| formula | space group | system | method | remark | result | measured |
|---|---|---|---|---|---|---|
| YScAl4N6 | Cm | neutral Al-site vacancy (site 2 of 2), vs. pure elements, 36 atoms/cell | RPBE | doubtful: it includes the strain energy of another functional's geometry | E_f 8.49 eV | - |
| AgP2VSe6 | C2 | sheet, 2 layers | PBE+D3(BJ) | - | magnetic moment 0.20 μB/atom | - |
| InSc2N3 (010) surface | Immm | thickness t = 9.1 Å | LDA | - | calculated energy band gap 1.10 eV | - |
| CdHgZn2S4 | Pm | - | Stillinger-Weber (force field) | - | G_Hill 33.07 GPa; modulus of elasticity (Hill average) 87.58 GPa | - |
| hcp Zn | P63/mmc | - | PET-OMat-S (machine-learned potential) | doubtful: it relaxed to a cell whose proportions differ from the given one's by over 8% | volume 15.1 A^3/atom | volume 15.21 Å³/atom (diffraction) |
| Cd2SSe (11-20) surface | P3m1 | thickness t = 6.4 Å | PBE | - | surface energy σ 0.29 J/m² | - |
| ZnPb (110) surface | Pm-3m | thickness t = 10.4 Å | PBE | - | average nearest-neighbor distance 3.097 angstrom; film thickness measured between the outermost atomic centers 7.663 angstrom; shortest interatomic contact 3.063 angstrom | - |
| WZrSi2 (010) surface | Pmc2_1 | thickness t = 14.9 Å | r2SCAN | - | average nearest-neighbor distance 2.487 angstrom; film thickness measured between the outermost atomic centers 14.00 angstrom; shortest interatomic contact 2.342 angstrom | - |
| Zn3SSeTe | P3m1 | Cl substituting for S (site 2 of 2), 1 in 6 | PBEsol | doubtful | substitution energy 1.12 eV | - |
| GeBi4Te7 | P-3m1 | - | r2SCAN | - | calculated maximum bandgap in the neighbourhood of the Fermi energy 0.648 eV; calculated electronic gap between occupied and empty levels 0.648 eV | band gap 0.21 eV (electrical resistivity) |
| Mg3Cd5Se2Te6 | R3m | neutral Cd vacancy (site 5 of 5), 48-atom cell, from the pure elements | LDA | - | E_f 3.20 eV | - |
| Zr4C3N | Pm-3m | - | AM05 | - | electronic density of states near the Fermi level (within about 0.4 eV) 0.200 states/eV per atom; alloy formation enthalpy from the Fm-3m parent compounds ZrN and ZrC -40.31 meV/atom | - |
| Ba2N (dibarium nitride) | R-3m | (11-20) slab, thickness t = 8.1 Å | r2SCAN+D3(BJ)+SOC | doubtful: it includes the strain energy of another functional's geometry | surface energy σ 0.32 J/m² | - |
| AlB2P2As | P3m1 | (11-20) surface, 8.7 Å film | PBE | - | IP 5.12 eV | - |
| NiFe | R-3m | - | PBEsol | - | magnetic moment 1.59 μB/atom | Fe0.5Ni0.5 (alloy, Fm-3m): saturation moment per atom 1.56 μB (single crystal, 300 K, disordered, volume magnetization) |
| ScInAlGaO6 | R3 | - | MACE-MPA-0 (machine-learned potential) | - | elastic stiffness coefficient c44 74.73 GPa; maximum phonon frequency at Γ (simulation cell) 640.2 1/cm; alloy formation enthalpy from the R3 parent compounds In2AlGaO6 and Sc2AlGaO6 8.933 meV/atom; polycrystalline Poisson's ratio ν (Hill average) 0.290; polycrystalline longitudinal elastic wave velocity v_l 7.115 km s⁻¹; polycrystalline shear wave velocity 3.868 km s⁻¹ | - |